Calculated properties

compound	symmetry	system	theory	remark	result	experimental value
A15 V3Au	Pm-3n	-	PBEsol	-	VRH Poisson's ratio 0.340; longitudinal sound velocity v<sub>l</sub> (polycrystalline) 5.477 km/s; isotropic aggregate V<sub>S</sub> 2.699 km/s; Θ<sub>D</sub> (elastic) 375.3 K	-
C<sub>4</sub>Si<sub>3</sub>Ti	P-4m2	(001)-plane biaxial strain: +1%	PBEsol on HSE06 bands+SOC	-	isotropically averaged hole mobility (T = 300 K) 235.2 cm² V⁻¹ s⁻¹; average hole mobility in the strained plane at 300 K 209.4 cm² V⁻¹ s⁻¹; 300 K hole mobility in the direction normal to the strained plane 286.7 cm² V⁻¹ s⁻¹	-
φ-AgIn<sub>2</sub>	I4/mcm	-	WC	-	mean density of states in a window of roughly ±0.2 eV centred on E<sub>F</sub> 0.391 states/eV per atom	-
Nb3MoN4	P-6m2	-	PBEsol	-	C33 642.2 GPa; C44 160.5 GPa; VRH Poisson's ratio 0.276; longitudinal sound velocity v<sub>l</sub> (polycrystalline) 8.262 km/s; isotropic aggregate V<sub>S</sub> 4.596 km/s; Θ<sub>D</sub> (elastic) 700.7 K	-
antifluorite Na<sub>2</sub>Te	-	uniaxial strain ε = +0.8% along [110]	PBEsol	-	V/N 31.8 Å³ per atom	unstrained Na2Te (Fm-3m): volume = 32.42 Å³/atom (diffraction)
ordered IrGe<sub>0.5</sub>Si<sub>0.5</sub>	Fm-3m	-	SevenNet-0 (machine-learned potential)	-	V/N 14.3 Å³ per atom	-
TaMoC2	P-3m1	-	LDA	-	Θ<sub>D</sub> (elastic) 632.8 K	-
strontiofluorite (F<sub>2</sub>Sr)	-	at 15 GPa	PBEsol	-	V/N 13.7 Å³ per atom	F2Sr (Fm-3m) at ambient pressure: volume = 15.54 Å³/atom (diffraction)
wurtzite BN	-	under +0.75% shear between [11-20] and [0001]	AM05	-	effective mass of electrons 0.41 m₀	-
CaF2-type CoSi<sub>2</sub>	-	-	PBE	-	V/N 12.9 Å³ per atom	volume = 12.87 Å³/atom (diffraction)
HfN<sub>3</sub>SnTi	I4mm	-	PET-OMat-S (machine-learned potential)	without LO-TO splitting	highest-frequency Γ mode without LO–TO splitting 482 cm^-1	-
LaZn	Pm-3m	-	PBEsol	-	mean density of states in a window of roughly ±0.2 eV centred on E<sub>F</sub> 1.015 states/eV per atom; average Fermi velocity 4.260 10⁵ m/s; directionally averaged bare plasma frequency 5.076 eV; directionally averaged resistivity–mean free path product 10.67 10⁻¹⁶ Ω m²	-
Cu3Au-type Cu<sub>3</sub>Pt	-	at 12 GPa	r2SCAN	-	directionally averaged bare plasma frequency 7.019 eV; directionally averaged resistivity–mean free path product 8.449 10⁻¹⁶ Ω m²	-
RbS<sub>2</sub>Sc	R-3m	-	PBEsol	-	C33 103.5 GPa; C44 32.79 GPa; VRH Poisson's ratio 0.242; longitudinal sound velocity v<sub>l</sub> (polycrystalline) 5.263 km/s; isotropic aggregate V<sub>S</sub> 3.071 km/s; Θ<sub>D</sub> (elastic) 354.1 K	-
HfTiN2	R3m	-	LDA	-	mean density of states in a window of roughly ±0.2 eV centred on E<sub>F</sub> 0.380 states/eV per atom; average Fermi velocity 4.835 10⁵ m/s	-
AlAs<sub>3</sub>Ga<sub>2</sub>	P3m1	-	PBEsol	-	V/N 22.8 Å³ per atom	-
beta-HgS	F-43m	at 2 GPa	PBEsol	-	lattice parameter a 5.829 Å; density ρ 7.802 g cm⁻³; nearest-neighbor distance averaged over all atoms 2.524 Å; shortest Hg–X distance (X in the first shell) 2.524 Å; maximum distance from Hg to its first-shell neighbors 2.524 Å; ΔV/V -3.009 %	HgS (metacinnabar (α', cubic), F-43m) at ambient pressure: density = 7.7 g/cm³; HgS (metacinnabar, F-43m) at ambient pressure: a = 5.853 Å
otavite (CCdO<sub>3</sub>)	-	-	r2SCAN	-	directionally averaged hole effective mass (harmonic mean) 1.684 m₀	-
chalcopyrite AgAlS<sub>2</sub>	I-42d	-	PBEsol	-	calculated min. direct gap 1.832 eV	band gap = 3.13 eV (single crystal, room-temperature gap)
STi	P-6m2	-	PBEsol	-	incompressibility 157 GPa	-
B11 AgTi	P4/nmm	(001)-plane biaxial strain: -1.5%	PBEsol	-	V/N 16.4 Å³ per atom	unstrained AgTi (P4/mmm): volume = 17.17 Å³/atom (diffraction)
D022 Al<sub>3</sub>Nb	I4/mmm	at 10 GPa	LDA	doubtful	mean density of states in a window of roughly ±0.2 eV centred on E<sub>F</sub> 0.121 states/eV per atom	-
rock-salt CaTe	-	-	HSE06@PBE	-	calculated min. direct gap 3.564 eV	-
hexagonal PbPt	-	-	PBEsol	-	calculated bandgap 0.00 eV	-
alpha-Sc	-	at 4 GPa	PBEsol	-	incompressibility 70 GPa	Sc (α, hcp, P63/mmc) at ambient pressure: bulk modulus = 56.7 GPa (300 K)
antifluorite Rb2S	Fm-3m	-	GW (G0W0@PBE)	-	calculated min. direct gap 3.932 eV	-
CNi<sub>3</sub>Zn	Pm-3m	-	revPBE	-	V/N 10.9 Å³ per atom	-
GeSi2	P3m1	-	PBE	-	calculated min. direct gap 1.116 eV	-
AgIn	P-3m1	-	LDA	-	mean density of states in a window of roughly ±0.2 eV centred on E<sub>F</sub> 0.333 states/eV per atom; average Fermi velocity 10.25 10⁵ m/s	-
Ag<sub>2</sub>AlCu	I-4m2	-	LDA	-	formation energy -0.09 eV per atom	-
cubic Li<sub>3</sub>Sb	-	-	PBEsol	-	Voigt–Reuss–Hill shear modulus 27.88 GPa; isotropic Young's modulus in the Voigt–Reuss–Hill (VRH) scheme 65.68 GPa; C11 48.84 GPa; C12 26.55 GPa; C44 50.61 GPa	-
CoMoSi<sub>4</sub>	P4/mmm	-	PBEsol	-	V/N 12.5 Å³ per atom	-